compound	space group	system	method	remark	result	expt.
TaNbC2	-	(110) film, about 11 Å thick ({100} on the underlying cubic axes), with Hf for the outermost Nb	PW91	doubtful	mean density of states in a window of roughly ±0.2 eV centred on E_F 0.337 states/eV per atom	-
Cr₂NiTe₄	C2/m	-	r2SCAN	-	total magnetic moment per atom 1.02 Bohr magnetons per atom	-
Cu₂Ru₃Mo	P6̄m2	gold at the ruthenium position (next to 3 Cu, 3 Mo and 6 Ru), 16.7% Au doping	PBEsol	-	mean density of states in a window of roughly ±0.4 eV centred on E_F 0.967 states/eV per atom	-
HfZrS3Te	-	neutral S-on-Te antisite in a sheet, 36-atom cell, from the pure elements	PBEsol	-	formation energy -1.08 eV	-
monoclinic indium germanate (110)	-	10.6 Å thick layer	PBEsol+D3	-	valence band maximum below the vacuum level 7.34 eV	-
Ni₄CoTi₃Si₄	Pm	neutral nickel vacancy (site 4 of 4), 24-atom supercell	PBEsol	-	mean density of states in a window of roughly ±0.4 eV centred on E_F 0.776 states/eV per atom	-
MoWSe₂Te₂	P6̄m2	arsenic at the selenium position, substitution level 1/8	rev-vdW-DF2	-	lattice parameter along the a axis 3.431 angstrom; lattice parameter c 13.29 angstrom; mean dopant-site bond length (CN = 3) 2.559 angstrom; ΔV_atom/V_atom -1.166 %	-
Ge5SiN8	R-3m	-	SevenNet-l3i5 (machine-learned potential)	-	E_form -0.14 eV atom⁻¹	-
MoW₃S₂O₆	Cm	-	LDA	-	directionally averaged hole effective mass (harmonic mean) 0.604 m_e	-
Ti₅CN₄	C2/m	neutral titanium vacancy (next to 6 N), 30 atoms per supercell, pure elements as reference	PET-OMat-S (machine-learned potential)	-	formation energy 3.49 eV	-
WNbGe₂Si₂ (010)	Cm	8.2 Å thick layer	PBEsol	-	surface energy 2.49 J m-2	-
ditantalum boride	I4/mcm	-	PBEsol	-	volume per atom 13.4 Å3/atom	volume = 13.56 Å³/atom (diffraction)
TiSi₃O₈	P2/m	neutral oxygen self-interstitial, 48 atoms per supercell, pure elements as reference	r2SCAN	doubtful: it includes the strain energy of another functional's geometry	formation energy 3.10 eV	-
GaIn₅As₃Sb₃	Pm	neutral arsenic on the antimony site (site 1 of 3), 24 atoms per supercell, pure elements as reference	rSCAN	doubtful: it includes the strain energy of another functional's geometry	formation energy -0.38 eV	-
HgCd₃STe₂Se	Cm	neutral selenium vacancy, 32 atoms per supercell, pure elements as reference	r2SCAN	-	formation energy 2.07 eV	-
RbCsO	F4̄3m	-	MACE-MPA-0 (machine-learned potential)	-	mixing enthalpy with respect to Fm3̄m Rb₂O and Fm3̄m Cs₂O 21.82 meV per atom	-
AlCo₃Fe₂	P4/mmm	-	PBE	-	lattice parameter along the a axis 2.853 angstrom; lattice parameter c 8.528 angstrom; mass density 7.546 g cm⁻³; mean nearest-neighbour distance 2.453 angstrom; closest atom–atom distance 2.437 angstrom	-
4H-zinc sulfide (112̄0)	-	9.5 Å thick layer	SevenNet-l3i5 (machine-learned potential)	-	surface energy 0.42 J m-2	-
PtNi3Al4	P4/mmm	neutral Al vacancy (13-fold site), 32-atom cell	PBEsol	-	mean density of states in a window of roughly ±0.4 eV centred on E_F 0.438 states/eV per atom	-
Zr4Ru2N	Fd-3m	Ti substituting for Zr (6-fold site), 1 in 16	PET-OMat-S+D3(BJ) (machine-learned potential)	-	energy of substitution -0.36 eV	-
rutile HfO2	P42/mnm	(100) surface, 12.1 Å film	HSE06@PBE	-	computed band gap 5.85 eV	bulk HfO2 (monoclinic, P21/c): band gap = 6.0 eV (approximate)
In₃AlP₂As₂	Pm	-	PET-OMat-S+D3(BJ) (machine-learned potential)	-	volume per atom 25.5 Å3/atom	-
TaNb₂CN₂ (110)	I4mm	4.4 Å thick layer	LDA	-	work function Φ 3.76 eV	-
TiHfSrBaO₆	F4̄3m	-	PBE	-	electron band mass 0.67 m_e	-
silicon	C2/m	substitutional arsenic dopant (site 2 of 4), substitution level 1/32	r2SCAN	-	lattice parameter along the a axis 13.78 angstrom; lattice parameter b 3.902 angstrom; lattice parameter c 6.294 angstrom; mean dopant-site bond length (CN = 4) 2.468 angstrom; ΔV_atom/V_atom 0.314 %	-
AlPt (101)	P4/mmm	12.8 Å thick layer	PBE	-	surface energy 1.00 J m-2	-
ordered Sn₀.₂₅Ge₀.₇₅	P3m1	-	PBE	-	mean density of states in a window of roughly ±0.4 eV centred on E_F 0.121 states/eV per atom	-
alpha-cristobalite silica (001)	-	8.9 Å thick layer	PBE	-	mean nearest-neighbour distance 1.596 angstrom; film thickness t from the outermost nuclear positions 8.084 angstrom; closest atom–atom distance 1.523 angstrom	-
Ti₂CaSrO₆ (100)	I4̄2m	10.8 Å thick layer	PET-OMAD-S (machine-learned potential)	-	surface energy 0.98 J m-2	-
ordered PbSe₀.₈Te₀.₂ (100)	C2/m	18.9 Å thick layer	optB86b-vdW	doubtful: it includes the strain energy of another functional's geometry	surface energy 0.58 J m-2	-
CaLiN	Pnma	neutral calcium vacancy, 24 atoms per supercell, pure elements as reference	rSCAN	doubtful: it includes the strain energy of another functional's geometry	formation energy 4.51 eV	-
AlZnMn₂	P4/mmm	-	PET-OMat-S (machine-learned potential)	-	volume per atom 13.4 Å3/atom	-